Calculated properties

| compound | symmetry | system | experiment | functional | remark | result |
|---|---|---|---|---|---|---|
| scheelite-type SrMoO4 | I41/a | H substituting for O, 6.25% H | - | PBEsol | - | computed widest gap in the density of states around E_F 3.082 eV; computed gap between the highest occupied and lowest unoccupied levels 0.455 eV |
| InGaF₆ | P3̄1c | neutral gallium-on-indium antisite defect, cell size N_atoms = 48 | - | DD-r2SCANH | - | computed widest gap in the density of states around E_F 10.40 eV; computed gap between the highest occupied and lowest unoccupied levels 10.40 eV |
| CdZn₇SeTe₇ | P1 | sulfur substituting for tellurium (site 2 of 7), on 1 of 14 sublattice sites | - | PBEsol | - | computed widest gap in the density of states around E_F 0.916 eV; computed gap between the highest occupied and lowest unoccupied levels 0.916 eV |
| stannite Cu₂CdSnTe₄ | - | magnesium substituting for copper, on 1 of 8 sublattice sites | - | HSE06 | doubtful | computed widest gap in the density of states around E_F 0.557 eV |
| delafossite silver aluminate | R3̄m | sulfur substituting for oxygen, on 1 of 26 sublattice sites | undoped AgAlO2 (3-layer polytype, R-3m): band gap = 3.2 eV (powder, diffuse reflectance) | HSE06 | - | computed widest gap in the density of states around E_F 2.647 eV; computed gap between the highest occupied and lowest unoccupied levels 2.647 eV |
| SnGeSeTe | P3m1 | phosphorus substituting for selenium (site 2 of 3), on 1 of 9 sublattice sites | - | HSE06 | - | computed widest gap in the density of states around E_F 0.536 eV; computed gap between the highest occupied and lowest unoccupied levels 0.000 eV |
| BaTa₂As₂O₁₁ | R3̄m | - | - | PBEsol | - | computed widest gap in the density of states around E_F 2.776 eV; computed gap between the highest occupied and lowest unoccupied levels 2.776 eV |
| MgCdZn₄Te₆ | P1 | neutral hydrogen interstitial, cell size N_atoms = 36 | - | DD-r2SCANH | - | computed widest gap in the density of states around E_F 1.178 eV; computed gap between the highest occupied and lowest unoccupied levels 1.028 eV; total magnetic moment per cell 1 μ_B; largest on-site spin moment 0.146 μ_B |
| CuSeO₄ (copper selenate) | C2/c | neutral missing selenium atom, cell size N_atoms = 36 | - | DSH | doubtful | computed widest gap in the density of states around E_F 3.700 eV |
| magnesium aluminate spinel | - | germanium substituting for aluminum, on 1 of 16 sublattice sites | - | evGW0@r2SCAN | - | computed widest gap in the density of states around E_F 4.481 eV; computed gap between the highest occupied and lowest unoccupied levels 2.398 eV |
| Ga3AlP3As | Pmm2 | - | - | r2SCAN | - | computed widest gap in the density of states around E_F 1.721 eV; computed gap between the highest occupied and lowest unoccupied levels 1.721 eV |
| HfPtS₂Se₂ | P3̄m1 | bromine substituting for selenium, on 1 of 8 sublattice sites | - | rev-vdW-DF2 | - | computed widest gap in the density of states around E_F 0.543 eV; computed gap between the highest occupied and lowest unoccupied levels 0.000 eV |